First-principles data

## w-BN (space group P63mc), at 3 GPa
PET-MAD-S 1.6 (machine-learned potential) results
volume per atom: 5.8 A^3/atom
measured: BN (F-43m) at ambient pressure: volume 5.91 Å³/atom (diffraction)

## hexagonal close-packed Mg
MEAM (force field) results
volume per atom: 23.2 A^3/atom
measured: volume 23.79 Å³/atom (diffraction)

## alpha-CaF2
DFT-PBE results
volume per atom: 14.0 A^3/atom
measured: volume 13.59 Å³/atom (diffraction)

## wurtzite CdSe (space group P63mc)
DFT (LDA) results
volume per atom: 27.0 A^3/atom
measured: volume 28.05 Å³/atom (diffraction)

## ZnSe, external pressure of 1 GPa
DFT-PBEsol results
volume per atom: 22.0 A^3/atom
measured: ZnSe (F-43m) at ambient pressure: volume 22.55 Å³/atom (diffraction)

## NaLi2Y3S6 (space group C2/m)
DFT-PBEsol results
volume per atom: 20.5 A^3/atom

## InN, biaxial ε∥ = -3%, (0001) plane
DFT-PBE results
volume per atom: 15.3 A^3/atom
measured: unstrained InN (P63mc): volume 15.39 Å³/atom (diffraction)

## Al, biaxial ε∥ = +1.6%, (111) plane
AM05 results
volume per atom: 16.4 A^3/atom
measured: unstrained Al (Fm-3m): volume 16.60 Å³/atom (diffraction)

## rhombohedral Sb (space group R-3m)
DFT-PBE results
volume per atom: 32.5 A^3/atom
measured: volume 30.20 Å³/atom (diffraction)

## D022 VAl3 (space group I4/mmm), +4.5% uniaxial strain along [110]
r²SCAN+D3(BJ)-ATM results
volume per atom: 14.8 A^3/atom

## hexagonal close-packed Re, external pressure of 7.5 GPa
optB88-vdW results
volume per atom: 14.7 A^3/atom
measured: Re (P63/mmc) at ambient pressure: volume 14.71 Å³/atom (diffraction)

## Li2CaGeO4 (space group I-42m), biaxial ε∥ = +4.5%, (001) plane
PBEsol+D3 results
volume per atom: 11.2 A^3/atom
measured: unstrained Li2CaGeO4 (I-42m): volume 10.89 Å³/atom (diffraction)